Task: estimate the DFT (PBEsol) result for the Ca-Hg-Bi compound CaHgBi [F-43m].
Answer: cell length a 7.144 Å

Task: estimate the r2SCAN meta-GGA result for the Ba_La defect in lanthanum palladium germanide (LaPd2Ge2) [I4/mmm] (1 out of 5).
Answer: cell length a 4.425 Å, c-axis length 10.12 Å, average of the 16 shortest interatomic distances from the doping site 3.398 Å and relative change in volume per atom 1.762 %

Task: estimate the DFT (PBE) result for strontium rhodium germanide (SrRh2Ge2) [I4/mmm].
Answer: cell length a 4.234 Å, c-axis length 10.90 Å, D_calc 7.456 g/cm3, avg. NN distance r_NN 2.644 Å and shortest interatomic contact 2.474 Å
Experimentally, it has a = 4.193, c = 10.724 Å (powder XRD).

Q: What does r2SCAN meta-GGA give for ruthenium oxide (RuO2) [P4_2/mnm]?
A: The cell length a is 4.483 Å and the c-axis length is 3.113 Å.
Measurements on it find a = 4.49, c = 3.11 Å (tetragonal).

Task: estimate the DFT (PBEsol) result for Mg substituting for Ag in Ag2ZnSnO4 [P-3m1] (12.5% Mg).
Answer: cell length a 3.219 Å, c-axis length 12.44 Å, average of the 2 shortest interatomic distances from the doping site 1.968 Å and relative change in volume per atom 0.378 %

Q: What does DFT (PBEsol) give for InBAlAs3 [Imm2]?
A: The cell length a is 3.823 Å, the b is 3.849 Å, the c-axis length is 17.19 Å, the D_calc is 4.956 g/cm3, the avg. NN distance r_NN is 2.335 Å and the shortest interatomic contact is 2.203 Å.

Q: What does DFT (PBE) give for Nb4AsP3 [C2]?
A: The cell length a is 4.779 Å, the b is 11.51 Å and the c-axis length is 4.779 Å.

Task: estimate the DFT (PBE) result for a two-dimensional structure of cadmium tin chloride (CdSnCl4).
Answer: cell length a 4.057 Å, b 7.167 Å, avg. NN distance r_NN 2.716 Å, thickness between the outermost atoms 2.994 Å and average distance from Cd to its 6 nearest neighbors 2.695 Å